At the DFT-LDA level, the (101) facet of Sn<sub>4</sub>Cu (space group P4/nbm, no. 125) (6.4 Å film) shows a calculated energy gap of 0.00 eV.

According to DFT (PBEsol), a cobalt substitutional on chromium (CoCr) (site 2 of 3) in rhombohedral Cr<sub>2</sub>Se<sub>3</sub> (12.5% Co) has a D(E) averaged from about 0.4 eV below to about 0.4 eV above E<sub>F</sub> of 0.483 states/eV per atom, a spin polarisation in the vicinity of the Fermi level of 53.28 %, a total magnetic moment per cell of 20.95 μ_B and a largest local spin magnetic moment μ<sub>spin</sub> of 2.915 μ_B.

According to HISS, the (110) facet of InPd<sub>2</sub>Mg<sub>3</sub> (space group P4/mmm, no. 123) (4.4 Å film) (remark: doubtful: it includes the strain energy of another functional's geometry) has a surface energy of 0.99 J m-2.

According to r2SCAN meta-GGA, a phosphorus substitutional on sulfur (PS) (site 1 of 3) in Ba<sub>2</sub>TeS<sub>4</sub> (space group P2<sub>1</sub>/m, no. 11) (1 in 16) has a total magnetic moment per cell of 1 μ_B and a largest local spin magnetic moment μ<sub>spin</sub> of 0.338 μ_B.

According to DFT (PBEsol), a neutral zinc-site vacancy (VZn) (next to 3 S and 1 Se) in Zn<sub>2</sub>CdS<sub>2</sub>Se (space group R3m, no. 160) (24-atom cell, from the pure elements) has an energy of formation of 3.32 eV.

According to AFQMC, zinc-blende CdSe (space group F-43m, no. 216) has a cohesive energy per atom of 2.590 eV/atom. Experiment gives CdSe (P63mc) a cohesive energy of 484 kJ/mol (heats of formation).

At the HSE12s level, the (11-20) facet of SrHSBr (space group P6<sub>3</sub>mc, no. 186) (11.7 Å film) shows a VBM depth below vacuum of 6.58 eV.

At the HSE06 hybrid DFT level, the (0001) surface of BaAu3Bi3 (space group P63/m) (9.6 Å film) (remark: doubtful: it includes the strain energy of another functional's geometry) shows a surface energy of 0.46 J m-2.

At the r2SCAN meta-GGA level, a neutral N vacancy (next to 1 Hf and 5 Zr) in Hf2Zr3N5 (space group I4/mmm) (50-atom cell, from the pure elements) shows an energy of formation of 3.45 eV.

At the r2SCAN meta-GGA level, Ca substituting for Zr (15-fold site) in Mn5Si3-type Zr5Si3 (space group P63/mcm) (1 in 20) shows a D(E) averaged from about 0.4 eV below to about 0.4 eV above E<sub>F</sub> of 0.483 states/eV per atom.

According to AM05, SrMg5Te6 (space group C2/m) (remark: doubtful: it includes the strain energy of another functional's geometry) has a ΔH<sub>f</sub> of -0.91 eV/atom.

According to r2SCAN meta-GGA, an iron substitutional on manganese (FeMn) in TiMnNa<sub>2</sub>S<sub>4</sub> (space group P2/m, no. 10) (1 in 4) has a D(E) averaged from about 0.4 eV below to about 0.4 eV above E<sub>F</sub> of 0.258 states/eV per atom and a largest local spin magnetic moment μ<sub>spin</sub> of 4.287 μ_B.

At the HISS level, the (001) NaLiZnSe2 surface (space group C2/m, no. 12) (d_slab = 7.9 Å) shows a calculated direct band gap of 3.133 eV.

At the HSE06 hybrid DFT level, Ga<sub>2</sub>InPd<sub>8</sub> (space group Immm, no. 71) (remark: doubtful: it includes the strain energy of another functional's geometry) shows a ΔH<sub>f</sub> of -0.67 eV/atom.

At the DFT (PBEsol) level, Cs6AlSb3 (space group P21/m) shows a volume of 42.9 Å^3/atom. In the lab, it shows a volume of 44.02 Å³/atom (diffraction).

According to r²SCAN+D3(BJ)-ATM, GaRh<sub>9</sub>W<sub>2</sub> (space group P4/mmm, no. 123) has a D(E) averaged from about 0.4 eV below to about 0.4 eV above E<sub>F</sub> of 0.633 states/eV per atom.

At the rVV10 level, a two-dimensional structure of GeSe (space group R-3m, no. 166) (4 layers) (remark: doubtful: the gap is so narrow that the bands may be inverted) shows a hole effective mass (harmonic mean over directions) of 0.460 m_e.

At the r²SCAN+rVV10 level, PdNi<sub>3</sub>ZrHf<sub>2</sub>As<sub>4</sub> (space group Cm, no. 8) shows a volume of 17.7 Å^3/atom.

According to HSE06 hybrid DFT, the (110) facet of NbTa<sub>2</sub>TiC<sub>4</sub> (space group P4/mmm, no. 123) (4.4 Å film) (remark: doubtful: it includes the strain energy of another functional's geometry) has a surface energy of 1.91 J m-2.

At the r²SCAN+SOC level, the (11-20) facet of Mo<sub>2</sub>NbTiN<sub>4</sub> (space group P-6m2, no. 187) (5.7 Å film) shows a D(E) averaged from about 0.2 eV below to about 0.2 eV above E<sub>F</sub> of 0.596 states/eV per atom.

According to r²SCAN-L, Mg<sub>8</sub>Co (space group P-62m, no. 189) (remark: doubtful: it includes the strain energy of another functional's geometry) has a ΔH<sub>f</sub> of 0.08 eV/atom.

At the HISS level, the (10-10) surface of CoPt2 (space group P-62m) (6.3 Å film) shows a net magnetization of 1.06 μ_B/atom.

According to DFT (PBEsol), Ru2IrSi3 (space group P4/mmm) has a K<sub>0</sub> of 276 GPa.

According to r2SCAN meta-GGA, Sc3Ru2Co (space group Cmmm) has a lattice parameter along the a axis of 4.473 Å, a b of 13.41 Å, a unit cell dimension c of 3.170 Å, a crystallographic density D<sub>x</sub> of 6.913 g/cm³, a ⟨d<sub>NN</sub>⟩ of 2.725 Å and a minimum nearest-neighbour distance of 2.721 Å.

At the r2SCAN meta-GGA level, AlCu<sub>5</sub>Pt<sub>6</sub> (space group Cmmm, no. 65) shows a lattice parameter along the a axis of 3.952 Å, a b of 11.82 Å, a unit cell dimension c of 6.959 Å, a crystallographic density D<sub>x</sub> of 15.48 g/cm³, a ⟨d<sub>NN</sub>⟩ of 2.600 Å and a minimum nearest-neighbour distance of 2.589 Å.

At the r²SCAN+rVV10 level, Ti<sub>3</sub>Pb<sub>2</sub>O<sub>8</sub> (space group C2/m, no. 12) shows a calculated direct band gap of 2.051 eV.

According to HSE06 hybrid DFT, a neutral germanium-on-silicon antisite defect (GeSi) (site 3 of 3) in ordered Sn<sub>0.0625</sub>Ge<sub>0.75</sub>Si<sub>0.1875</sub> (space group Pm, no. 6) (32-atom cell, from the pure elements) has an energy of formation of -0.04 eV.

According to HSE03, a neutral oxygen interstitial (O<sub>i</sub>) in IrCs<sub>3</sub>F<sub>6</sub> (space group C2/m, no. 12) (30-atom cell) has a calculated widest gap in the density of states around E<sub>F</sub> of 1.530 eV, a calculated highest occupied to lowest unoccupied eigenvalue gap of 1.079 eV and a total magnetic moment per cell of 2 μ_B.

At the HSE06 hybrid DFT level, the neutral molybdenum self-interstitial (Mo<sub>i</sub>) in Sn<sub>3</sub>MoS<sub>4</sub>Te<sub>4</sub> (space group Cm, no. 8) (24-atom cell, from the pure elements) (remark: doubtful: it includes the strain energy of another functional's geometry) shows an energy of formation of -0.61 eV.

According to r2SCAN meta-GGA, a neutral lanthanum-on-tin antisite defect (LaSn) in Sn<sub>2</sub>AgLa<sub>5</sub> (space group I4/mmm, no. 139) (32-atom cell) has a D(E) averaged from about 0.4 eV below to about 0.4 eV above E<sub>F</sub> of 1.073 states/eV per atom.

According to v2-sregTM, the (11-20) facet of Pt<sub>3</sub>TiSi<sub>6</sub> (space group P3m1, no. 156) (5.7 Å film) has an E<sub>vac</sub> − E<sub>F</sub> of 4.65 eV.

According to HSE06 hybrid DFT, a neutral tantalum-on-vanadium antisite defect (Ta<sub>V</sub>) in Fe<sub>4</sub>VTa (space group F-43m, no. 216) (24-atom cell, from the pure elements) (remark: doubtful: it includes the strain energy of another functional's geometry) has an energy of formation of -0.29 eV.